Computed values

Formula & Space group & Case & Theory & Remark & Result & experiment \\
\hline
Rb3NbO4 & I-42m, #121 & +4.5% biaxial strain parallel to (100), zero out-of-plane strain & HSE06 & - & mean distance to the nearest neighbour 2.251 Å; shortest distance from Rb to its first shell of neighbours 2.865 Å; longest distance from Rb to its first shell of neighbours 2.992 Å & - \\
Au6BBi2 & Fm-3m, #225 & - & rev-vdW-DF2 & doubtful & density of states within about 0.2 eV of the Fermi level 0.387 states/eV per atom & - \\
Bi3S3O2 & I4/mmm, #139 & - & rev-vdW-DF2 & - & volume 20.8 Å³ per atom & volume 20.31 Å³/atom (diffraction) \\
NbVMo4 & P21/m, #11 & - & r²SCAN & - & lattice constant a 2.733 Å; lattice constant b 4.437 Å; lattice constant c 15.40 Å; density 9.385 g/cm³; mean distance to the nearest neighbour 2.670 Å; β of the conventional cell 90.14 ° & - \\